Formula, Space group, Case, experiment, Theory, Result
CaPd2Zn3, P6/mmm, -, -, "r2SCAN, from the optical spectrum", "ωp,intra 6.14 eV"
BaCd2Pb2, I4/mmm, -, -, r²SCAN, formation energy per atom -0.39 eV atom⁻¹
TmAl₃, "Pm3̄m, no. 221", -, -, r²SCAN, highest zone-centre vibrational wavenumber excluding the longitudinal-optical (LO) shift 290 cm^-1; frequency of the lowest-lying optical mode 186 cm^-1; phonon ω_rms 216 cm^-1
KBaGeP2, Fmmm, "gap: HSE06, wavelength: 589, thickness: 50", -, "r2SCAN with independent particles and HSE06's gap, at long wavelengths", index of refraction n(λ → ∞) at the independent-particle level 2.94; long-wavelength birefringence in the independent-particle approximation 0.633
LaPdSn, "Imm2, no. 44", -, -, "a learned potential, at 300 K with vibrations, on a structure that the potential relaxed and DFT didn't", MLIP atomic volume at 300 K with phonon contributions 24.19 Å^3/atom
Cs₂TlAlF₆, "Fm3̄m, no. 225", -, -, HSE06, theoretical band gap Eg 6.78 eV
Na₂PbMgO₄, "P2/m, no. 10", -, -, HSE06, theoretical direct gap Eg^dir 2.82 eV
Li2GaGe, Fm-3m, -, -, PBE, density ρ 4.18 g/cm³; decomposition energy (negative if stable) 58 meV/atom; cohesion energy 2.65 eV atom⁻¹; density of states at the Fermi energy 0.25 per eV per atom
HgZn₂S₃, "Cmc2₁, no. 36", -, -, r2SCAN+rVV10, theoretical direct gap Eg^dir 1.53 eV
Be₂Br₃F, "P3̄1m, no. 162", -, -, r²SCAN, formation energy per atom -1.73 eV atom⁻¹
Ca3Hf2Ta2O12, Pn-3, -, -, r²SCAN, magnetic moment per atom 0.00 μ_B/atom
defect chalcopyrite mercury thiogallate, "I4̄, no. 82", -, band gap 2.84 eV, HSE06, theoretical band gap Eg 2.66 eV